Simulation summary

crystal & symmetry & system & functional & remark & result & experiment \\
\hline
InGaSeTe & R3m & neutral Te-on-In antisite, under +1% of biaxial strain in the (0001) plane (on the ordered crystal's own axes), 28-atom cell, from the pure elements & PBE+D3(BJ) & - & defect formation energy 1.80 eV & - \\
InAlNSb & P3m1 & (11$\bar{2}$0) face, 5.8 Å thin film & PBEsol & - & work function 4.75 eV & - \\
tetragonal strontium hafnium oxide & I4/mcm & calcium substitutional on strontium, sublattice concentration 1/6 & PET-OMat-S (machine-learned potential) & - & substitution energy 0.27 eV & - \\
CuSnO$_2$ & P4mm & nanosheet, 4-layer & PBE+D3(BJ) & doubtful & work function 5.17 eV & - \\
ordered GaTe$_{0.5}$Se$_{0.5}$ & R3m & - & LDA & - & volume 26.3 Å³ per atom & - \\
TaWN$_2$ & P$\bar{6}$m2 & - & r2SCAN & - & density of states within about 0.2 eV of the Fermi level 0.417 states/eV per atom; mean Fermi velocity 5.414 10⁵ m/s & - \\
ordered NbAs$_{0.25}$P$_{0.75}$ & C2 & oxygen substitutional on phosphorus (site 2 of 2), 16.7% O substitution & PBEsol & - & density of states within about 0.4 eV of the Fermi level 0.342 states/eV per atom & - \\
WSSe & P3m1 & arsenic substitutional on selenium (site 2 of 4), sublattice concentration 1/12 & HSEsol & - & calculated widest gap near the Fermi level 0.651 eV; calculated gap between filled and empty levels 0.000 eV & WSSe (P3m1): optical gap = 1.9 eV (film, 1 layer, 0 K, photoluminescence) \\
MgCdF4 & Cmmm & O substituting for F (4-fold site), under +1.5% of biaxial strain in the (010) plane ({110} on the underlying tetragonal axes), 12.5% O & PBEsol & - & net spin moment of the cell 1 μB; largest spin moment on one atom 0.818 μB & - \\
Hf$_3$Se$_5$S & P31m & - & rev-vdW-DF2 & - & bulk modulus 38 GPa & - \\
ordered MoS$_{0.5}$Se$_{1.5}$ & C2/m & nanosheet, 2-layer & SevenNet-0+D3(BJ) (machine-learned potential) & - & cleavage energy 0.54 J/m² & - \\
ordered PbS$_{0.4}$Se$_{0.6}$ & C2/m & neutral selenium vacancy defect (site 2 of 2), pure-element reservoirs, 30-atom supercell & rSCAN & doubtful: it includes the strain energy of another functional's geometry & defect formation energy 2.39 eV & - \\
ZrTa$_2$Si$_6$ & C222 & neutral tantalum vacancy defect, pure-element reservoirs, 36-atom supercell & SCAN & doubtful: it includes the strain energy of another functional's geometry & defect formation energy 4.16 eV & - \\
LaAlO3 & I4/mcm & (100) surface, 8.1 Å film & PW91 & - & ionization potential 6.09 eV & - \\
PbSiGeC & I2$_1$2$_1$2$_1$ & - & rSCAN & doubtful: it includes the strain energy of another functional's geometry & energy of mixing from PbSiGe2 and PbSiC2 in the P-4m2 structure 130.8 meV/atom & - \\
ordered InSe$_{0.75}$S$_{0.25}$ & P3m1 & neutral indium vacancy defect (site 1 of 4), pure-element reservoirs, 32-atom supercell & PBE+D3(BJ) & - & defect formation energy 2.79 eV & - \\
Ge2STe & Cm & neutral Ge interstitial, 36-atom cell, from the pure elements & PBE & - & defect formation energy 1.23 eV & - \\
TaNbCo4 & F-43m & neutral Nb vacancy, 24-atom cell & PBEsol & - & mean outward shift of the defect site's first shell of neighbours -0.046 Å; largest shift of a host atom 0.284 Å & - \\
InGa4N5 & I-4 & neutral Ga interstitial, 30-atom cell, from the pure elements & PET-OMat-S (machine-learned potential) & - & defect formation energy 6.33 eV & - \\
3C-carborundum & F$\bar{4}$3m & (110) face, 6.2 Å film with H-terminated surfaces & PBE+D3(BJ) & - & electron affinity 2.46 eV & - \\
In$_2$GaAl$_3$As$_6$ & C2/m & - & LDA & - & density of states within about 0.4 eV of the Fermi level 0.355 states/eV per atom & - \\
baddeleyite (zirconium oxide) & - & - & HSE06@PBE & - & calculated smallest direct gap 5.618 eV & smallest direct gap = 5.3 eV (monoclinic, electron energy loss spectroscopy) \\
Cd$_2$ZnSeTe$_2$ & P3m1 & - & PET-OMat-S (machine-learned potential) & - & energy of formation -0.51 eV per atom & - \\
ordered InTe$_{0.5}$Se$_{0.5}$ & Cm & - & HSE06@PBE & - & calculated band gap 0.83 eV & - \\